RPBE run on dysprosium ferrite in Pnma finished: electronic dielectric constant = 9.92
r2SCAN meta-GGA run on fluorite cadmium(II) fluoride in Fm-3m, geometry from r2SCAN plus rVV10 nonlocal correlation finished: electronic dielectric constant = 2.65; vs measured: electronic permittivity 2.4 (fluorite, 80 K)
DFT-LDA run on 3R-copper(I) aluminate finished: electronic dielectric constant = 5.69; vs measured: electronic permittivity 5.1 (single crystal, in the basal plane, fit to refractive-index dispersion from interference fringes)
r2SCAN meta-GGA run on scheelite strontium tungsten oxide in I4₁/a, r2SCAN-D4 optimized structure finished: electronic dielectric constant = 3.36